| compound | symmetry | case | experiment | theory | remark | result |
|---|---|---|---|---|---|---|
| Cu3Ga2Y | P6_3/mmc, hexagonal | Si atom occupying a Ga lattice site, 1 in every 12 substituted | - | r²SCAN | - | mean density of states in a window of roughly ±0.4 eV centred on EF 0.391 states/eV per atom |
| TaTi2 | P2_1/m, monoclinic | Hf atom occupying a Ti lattice site (site 1 of 8), 1 in every 32 substituted | - | GGA-PBEsol | - | mean density of states in a window of roughly ±0.4 eV centred on EF 1.459 states/eV per atom |
| manganese aluminium boride MAB phase | - | - | ordered moment 0.71 μB (for Mn, at 1.6 K, by neutron diffraction) | MVS | - | mean density of states in a window of roughly ±0.4 eV centred on EF 0.590 states/eV per atom; spin polarization near the Fermi level -24.46 %; largest local magnetic moment (spin contribution) 2.401 μB |
| TiCo2Al | P4/mmm | - | TiCo2Al (Fm-3m): ordered moment 0.35 μB (for Co) | optPBE-vdW | - | mean density of states in a window of roughly ±0.4 eV centred on EF 0.696 states/eV per atom; spin polarization near the Fermi level 20.96 %; largest local magnetic moment (spin contribution) 0.475 μB |
| Ca3Cu4Ga4 | I-43m, cubic | - | - | HSE12 | - | mean density of states in a window of roughly ±0.4 eV centred on EF 0.338 states/eV per atom |
| MgSSc3 | Pm-3m, cubic | - | - | v2-sregTM | - | mean density of states in a window of roughly ±0.4 eV centred on EF 0.823 states/eV per atom |
| RhRu3Y4 | P4/mmm, tetragonal | neutral missing Rh atom, cell size N_atoms = 32 | - | rev-vdW-DF2 | - | mean density of states in a window of roughly ±0.4 eV centred on EF 0.743 states/eV per atom |
| L12 Ni3Fe | Pm-3m | Ge substituting for Fe, 1 in 8 | - | r²SCAN+rVV10 | - | mean density of states in a window of roughly ±0.4 eV centred on EF 0.600 states/eV per atom; spin polarization near the Fermi level -52.55 %; total spin moment per cell 37.98 μB; largest local magnetic moment (spin contribution) 3.204 μB |
| Mo7N8Ru | P3m1, trigonal | F atom occupying a N lattice site (site 4 of 4), 1 in every 16 substituted | - | HSE | - | mean density of states in a window of roughly ±0.4 eV centred on EF 0.280 states/eV per atom |
| BaO5Pr2Zn | I4/mcm, tetragonal | Rb atom occupying a Ba lattice site, 1 in every 4 substituted | - | GGA-PBEsol | - | mean density of states in a window of roughly ±0.4 eV centred on EF 1.145 states/eV per atom; spin polarization near the Fermi level 99.97 %; total spin moment per cell 15 μB; largest local magnetic moment (spin contribution) 1.762 μB |
| potarite (PdHg) | P4/mmm | - | - | DFT-LDA | - | mean density of states in a window of roughly ±0.4 eV centred on EF 0.273 states/eV per atom |
| RuSn2 | I4/mcm, tetragonal | Zn atom occupying a Sn lattice site, 1 in every 16 substituted | - | r²SCAN | - | mean density of states in a window of roughly ±0.4 eV centred on EF 0.606 states/eV per atom |
| rock-salt indium mononitride | - | Hg atom occupying an In lattice site, 1 in every 16 substituted | - | GGA-PBEsol | - | mean density of states in a window of roughly ±0.4 eV centred on EF 0.208 states/eV per atom |
| Mo7Ta | P4/mmm, tetragonal | - | - | HSE | - | mean density of states in a window of roughly ±0.4 eV centred on EF 0.396 states/eV per atom |
| AgEuP | P6_3/mmc, hexagonal | neutral missing P atom, cell size N_atoms = 24 | - | GGA-PBEsol | - | mean density of states in a window of roughly ±0.4 eV centred on EF 2.227 states/eV per atom; spin polarization near the Fermi level 92.86 %; total spin moment per cell 56 μB; largest local magnetic moment (spin contribution) 6.816 μB |
| Hf5AlSn2 | C2/c | neutral Sn-on-Al antisite, 32-atom cell | - | GGA-PBEsol | - | mean density of states in a window of roughly ±0.4 eV centred on EF 0.794 states/eV per atom |
| C2La3N3Rh2 | I4/mmm, tetragonal | neutral missing La atom (13-fold site), cell size N_atoms = 50 | - | r²SCAN+SOC | - | mean density of states in a window of roughly ±0.4 eV centred on EF 0.253 states/eV per atom |
| P2RuSc6 | P31m, trigonal | - | - | BEEF-vdW | - | mean density of states in a window of roughly ±0.4 eV centred on EF 1.062 states/eV per atom |
| discandium carbide | P-3m1, trigonal | - | - | MS1 | - | mean density of states in a window of roughly ±0.4 eV centred on EF 0.720 states/eV per atom |
| P2SSc6Te3 | P-1, triclinic | Se atom occupying a P lattice site, 1 in every 6 substituted | - | r²SCAN | - | mean density of states in a window of roughly ±0.4 eV centred on EF 0.461 states/eV per atom |
| orthorhombic CuO2Sr | - | - | - | HSE | - | mean density of states in a window of roughly ±0.4 eV centred on EF 0.121 states/eV per atom |
| C3Hf2NTa2 | Pmmm, orthorhombic | neutral antisite Ta on the Hf sublattice (next to 4 C and 2 N), cell size N_atoms = 32 | - | MS1 | - | mean density of states in a window of roughly ±0.4 eV centred on EF 0.247 states/eV per atom |
| Sn2Si3 | Cm | - | - | r²SCAN+SOC | doubtful: the average over energy may be far from the value at the Fermi level itself, and can even change the other way | mean density of states in a window of roughly ±0.4 eV centred on EF 0.064 states/eV per atom |
| Zr7TiN8 | P4/mmm | neutral Zr vacancy (site 1 of 3), 32-atom cell | - | GGA-PBEsol | - | mean density of states in a window of roughly ±0.4 eV centred on EF 0.343 states/eV per atom |
| AsGa2Sb | P2_1, monoclinic | neutral missing Sb atom, cell size N_atoms = 32 | - | HSE | - | mean density of states in a window of roughly ±0.4 eV centred on EF 0.321 states/eV per atom |
| Au4In3Sb | Pmm2, orthorhombic | - | - | r²SCAN+D3(BJ)-ATM | - | mean density of states in a window of roughly ±0.4 eV centred on EF 0.327 states/eV per atom |
| Ba4Ca8Al3Pb | Cm | - | - | r²SCAN | - | mean density of states in a window of roughly ±0.4 eV centred on EF 0.802 states/eV per atom; energy of mixing ΔE_mix (reference states: BaCa2Al and BaCa2Pb, both in space group Cmcm) 1.416 meV/atom |
| HfNi4Ti | F-43m, cubic | neutral antisite Ti on the Ni sublattice, cell size N_atoms = 24 | - | HSE | - | mean density of states in a window of roughly ±0.4 eV centred on EF 0.623 states/eV per atom |
| WRh2 | Fmmm | - | - | r²SCAN | - | mean density of states in a window of roughly ±0.4 eV centred on EF 0.737 states/eV per atom |
| AgCuInMg | F-43m, cubic | Ga atom occupying an In lattice site, 1 in every 8 substituted | - | HSE | - | mean density of states in a window of roughly ±0.4 eV centred on EF 0.179 states/eV per atom |
| I5La2 | P2_1/m, monoclinic | - | - | SOGGA | - | mean density of states in a window of roughly ±0.4 eV centred on EF 0.527 states/eV per atom |
| CoTa2 | I4/mcm, tetragonal | Li atom occupying a Co lattice site, 1 in every 8 substituted | - | GGA-PBEsol | - | mean density of states in a window of roughly ±0.4 eV centred on EF 0.942 states/eV per atom |